First-principles data

USi3 (#221) / PBE / volume per atom 16 A^3/atom [observed: volume 16.36 Å³/atom (diffraction)]
BAsO3 (#4) / r2SCAN / volume per atom 15 A^3/atom
HgPO2F2 (P-1) / vdW-DF3-opt2 / volume per atom 16 A^3/atom
BaN6 (#11) / r2SCAN / volume per atom 16 A^3/atom
LiGeON (#62) / r2SCAN / volume per atom 11 A^3/atom
ZnBaO2 (#154) / r2SCAN+rVV10 / volume per atom 17 A^3/atom [observed: volume 16.84 Å³/atom (diffraction)]
Zr3O4F4 (#174) / r2SCAN / volume per atom 14 A^3/atom
BaH2 (#129) / r2SCAN+rVV10 / volume per atom 18 A^3/atom [observed: BaH2 (Pnma): volume 18.54 Å³/atom (diffraction)]
W3CsSe9 (#1) / r2SCAN+rVV10 / volume per atom 27 A^3/atom
Sn2IrMg2 (#141) / r2SCAN / volume per atom 21 A^3/atom
Li6BaZn2 (P4/mmm) / PBEsol / volume per atom 22 A^3/atom
LaCo2H6 (Cmmm) / r2SCAN / volume per atom 9 A^3/atom